According to PBEsol, CoRh (Pmma) has a ΔE$_f$ of 0.07 eV/atom.
At the r²SCAN+U level, lithium manganese oxide (Pmn2$_1$) shows a ΔE$_f$ of -2.02 eV/atom. In experiments on LiMn2O4 (Fd-3m), the formation enthalpy is -1381 kJ/mol, or -2.044 eV/atom (298 K).
At the r2SCAN level, ZnFe$_2$Na$_4$P$_4$ (I$\bar{4}$2m) shows a computed E$_g$ (direct) of 0.72 eV.
According to r2SCAN, Pb$_2$NaIO$_6$ (P2$_1$/c) has a magnetic moment of 0.00 Bohr magnetons per atom.
According to r²SCAN+rVV10, ordered Rb$_{0.25}$Li$_{0.75}$Br (P6$_3$mc) has a computed band gap E$_g$ of 4.69 eV.
At the r2SCAN level, Cd$_6$Li$_4$Se$_5$S$_3$ (P$\bar{4}$m2) shows a magnetic moment of 0.00 Bohr magnetons per atom.
At the vdW-DF3-opt2 level, SnKAs (P6$_3$mc) shows a ΔE$_f$ of -0.44 eV/atom.
According to r2SCAN, GaThSi (I4$_1$md) (no spin) has a D$_{calc}$ of 8.53 g/cm^3, an energy of cohesion of 5.13 eV/atom and a D(E$_F$) of 0.67 per eV per atom.
At the r²SCAN+rVV10 level, TlHgF3 (R3c) (no spin) shows an average volume per atom of 15.5 Å^3/atom.
At the r2SCAN level, OsKO$_3$ (P6$_3$/mmc) shows a ΔE$_f$ of -1.46 eV/atom.
At the r2SCAN level, PbTa$_4$As$_3$ (Pmm2) shows a D$_{calc}$ of 12.82 g/cm^3, an energy above the convex hull of competing phases of 277 meV atom⁻¹, an energy of cohesion of 5.64 eV/atom and a D(E$_F$) of 0.58 per eV per atom.
According to r2SCAN, ZnCdBa (Pnma) has an average volume per atom of 28.8 Å^3/atom.
According to PBE, YAsF$_8$ (P2/m) has a ΔE$_f$ of -2.85 eV/atom.
At the DD-r²SCANH with spin-orbit coupling level, TaCuRb$_2$S$_4$ (C2) shows a computed band gap E$_g$ of 4.16 eV.
At the r2SCAN level, Mg2TcO4 (Imma) shows a magnetic moment of 0.43 Bohr magnetons per atom.
According to r2SCAN, SnNaSb (R3m) has a magnetic moment of 0.00 Bohr magnetons per atom.
According to r2SCAN, K₂ZnSiTe₄ (#21) has an average volume per atom of 32.4 Å^3/atom.
According to r²SCAN+U, Mn$_7$K$_7$Sb$_3$O$_{18}$ (P$\bar{1}$) has an average volume per atom of 13.7 Å^3/atom.
At the r2SCAN level, Tb₂FeSi₂ (#12) shows an average volume per atom of 19.6 Å^3/atom. Experimentally, Tb2FeSi2 (C2/m) has a volume of 19.24 Å³/atom (diffraction).
According to r2SCAN, Al$_3$BeSiN$_5$ (P1) has an average volume per atom of 9.6 Å^3/atom.
At the r2SCAN level, In$_3$Ni (P4$_2$/mnm) shows a D$_{calc}$ of 7.94 g/cm^3, an energy above the convex hull of competing phases of 54 meV atom⁻¹, an energy of cohesion of 3.06 eV/atom and a D(E$_F$) of 0.43 per eV per atom.
At the r²SCAN+rVV10 level, NiK$_2$Br$_6$ (P2$_1$/c) shows a ΔE$_f$ of -1.08 eV/atom.
At the r2SCAN level, TlMgLu (P$\bar{6}$2m) shows a magnetic moment of 0.00 Bohr magnetons per atom.
At the r²SCANh level, Na2Mo3Te3O16 (C2) shows a computed band gap E$_g$ of 3.62 eV. As measured, it has a band gap of 2.95 eV.